DFT results

Measurements on GaN (P63mc) find a Poisson's ratio of 0.18 (single crystal, 298 K), a longitudinal speed of sound of 7.799 km/s (single crystal, average of measured single-crystal elastic constants) and a transverse speed of sound of 4.444 km/s (single crystal, average of measured single-crystal elastic constants). Measurements on GaN (wurtzite, P63mc) find a Debye temperature of 600 K. When rock-salt GaN (Fm-3m) is calculated with PBEsol, the Poisson's ratio (Hill average) is 0.229, the longitudinal speed of sound in a polycrystal is 7.686 km/s, the transverse speed of sound in a polycrystal is 4.559 km/s and the elastic Debye temperature is 712.0 K.
When ordered WS1.75Se0.25 (P3m1) (-1% uniaxial strain along [11-20]) is calculated with optB88-vdW (remark: doubtful), the electron effective mass is 0.60 m_e.
We ran PBE+D3(BJ) on GeF2 (Pnma) (+3% biaxial strain in the (010) plane, other dimensions held) and found that its computed smallest direct gap is 4.380 eV.
When ordered Sn0.75Ge0.25O2 (Cmmm) is calculated with PBE (remark: without LO-TO splitting), the highest zone-center phonon is 727 cm-1.
We ran PBEsol on PdFe (P-6m2) and found that its elastic constant C11 is 295.6 GPa, its elastic constant C12 is 152.3 GPa, its elastic constant C13 is 124.1 GPa, its elastic constant C33 is 342.8 GPa, its elastic constant C44 is 62.76 GPa and its Poisson's ratio (Hill average) is 0.331.
When half-Heusler TiCoAs (F-43m) (at 2.5 GPa) is calculated with PET-OMat-S (machine-learned potential), the volume is 14.5 Å³/atom.
When PdNiGe (P63/mmc) is calculated with PBE, the formation energy is -0.19 eV/atom.
We ran LDA on PtSe (P4_2/mmc) (remark: doubtful: it includes the strain energy of another functional's geometry) and found that its formation energy is -0.23 eV/atom.
When AsSb3Se3Te3 (Cm) (at 2 GPa) is calculated with PBE+D3(BJ), the longest distance from As to its first shell of neighbours is 2.681 Å and the change in volume is -6.025 %.
We ran optB86b-vdW on a sheet of WMo2ReSe8 (on the lattice of WMo2ReS8) and found that its density of states within about 0.2 eV of the Fermi level is 0.471 states/eV per atom.
When ordered Sn0.5Si0.5O2 (Cmmm) (+0.8% biaxial strain in the (001) plane) is calculated with r²SCAN+D3(BJ), the volume is 9.9 Å³/atom.
As measured, LuCuS2 (Pnma) has a volume of 20.06 Å³/atom (diffraction). When LuCuS2 (P3m1) is calculated with PBEsol, the volume is 18.8 Å³/atom.